MgB4 (Pnma): calculated and measured properties

Volume: calculated: GGA-PBEsol 8.832 Å³/atom; AM05 8.82 Å³/atom; PBE0 8.83 Å³/atom; MS-PBEl 8.992 Å³/atom; r²SCAN 8.88 Å³/atom; PET-OMat-S (machine-learned potential) 8.979 Å³/atom; PET-MAD-S 1.6 (machine-learned potential) 8.962 Å³/atom; BLYP 9.1 Å³/atom; optB86b-vdW 8.93 Å³/atom; SCAN 8.81 Å³/atom; PET-OMATPES (a learned potential that was trained on r2SCAN), at its own relaxed structure and not DFT's 8.89 Å³/atom; HSE 8.83 Å³/atom; LDA 8.6 Å³/atom; r2SCAN0 8.79 Å³/atom | expt.: 9.04 Å³/atom (diffraction)